| Compound | Space group | System | Method | Cell volume per atom [A^3/atom] | experiment |
|---|---|---|---|---|---|
| tetragonal Zn$_{5}$S$_{2}$Se$_{2}$Te | I$\bar{4}$m2 | - | PET-OMat-S (machine-learned potential) | 23 | - |
| rhombohedral elemental antimony | - | - | SCAN | 30 | volume 30.14 Å³/atom (diffraction) |
| Sr₂HfRuO₆ | I4/m | -2.4% uniaxial deformation along [110] | SevenNet-l3i5 (machine-learned potential) | 13 | - |
| hafnium indium carbide MAX phase | - | +1.5% biaxial strain in the (0001) plane | PBE | 18 | - |